| Compound | Symmetry | Case | Method | Remark | Result | measured |
|---|---|---|---|---|---|---|
| orthorhombic ClOV | Pmmn, no. 59 | -2.4% (001) biaxial strain | r2SCAN+D3(BJ) | doubtful: the gap is so narrow that the bands may be crossed or inverted | computed band gap 0.0 eV | unstrained ClOV (orthorhombic layered oxyhalide (FeOCl type), Pmmn): band gap = 2.0 eV (optical absorption) |
| orthorhombic Br6Cs2PbZn | Pmm2, no. 25 | P = 1 GPa | r2SCAN | - | volume 35 Å³ per atom | - |
| tetragonal HfO4V | I-4m2, no. 119 | relaxed from the Imm2 structure | PBEsol | - | formation energy -3.0 eV per atom | - |
| monoclinic GeIn4O8 | C2/m, no. 12 | - | LDA | - | computed band gap 1.0 eV | - |
| CdCl2 | P-3m1 | - | PBE+D3 | doubtful: it includes the strain energy of another functional's geometry | energy relative to the R-3m structure -0.48 meV/atom | - |
| cubic AlGa6InSb8 | F-43m, no. 216 | +1% (110) biaxial strain | PBE | - | volume 31 Å³ per atom | - |
| orthorhombic In2P2Pb | Cmcm, no. 63 | at the lattice parameters of Au2PbP2 | PBEsol | doubtful | density of states within about 0.2 eV of the Fermi level 0.367 states/eV per atom | - |
| trigonal CGaGeTa | P3m1, no. 156 | - | PBEsol | - | volume 16 Å³ per atom | - |
| monoclinic BaHf2O6Pb | Cm, no. 8 | - | r2SCAN | - | mean distance from the Hf site to its 6 nearest neighbours 2.087 Å | - |
| tetragonal Ge2SeTe | P4/mmm, no. 123 | P = 1.5 GPa | AM05 | - | lowest optical phonon at the zone centre (negative if imaginary) -97.96 cm⁻¹ | - |
| wurtzite BeS | P63mc, no. 186 | - | LDA | doubtful: it includes the strain energy of another functional's geometry | energy relative to the zinc blende structure 1.43 meV/atom | - |
| orthorhombic IrPdSi2 | Pmc21, no. 26 | - | LDA | - | volume 14 Å³ per atom | - |
| hexagonal B3N2Sb | P-6m2, no. 187 | - | r2SCAN+rVV10 | - | density 3.514 g/cm³; mean distance to the nearest neighbour 1.801 Å; lattice constant a 3.120 Å; mean distance from the Sb site to its 3 nearest neighbours 1.801 Å | - |
| CuInSe2 | - | sheet, at the lattice parameters of CuInTe2 | PBE | - | mean distance to the nearest neighbour 2.658 Å; height between the outermost atoms 3.090 Å; mean distance from the Se site to its 4 nearest neighbours 2.658 Å | - |
| tetragonal HfO6Zr2 | I4/mmm, no. 139 | P = 4.5 GPa | BLYP | - | volume 11 Å³ per atom | - |
| tetragonal O9RuSr3Zr2 | P4/mmm, no. 123 | - | LDA | - | density of states within about 0.4 eV of the Fermi level 0.309 states/eV per atom; largest spin moment on one atom 0.000 μB | - |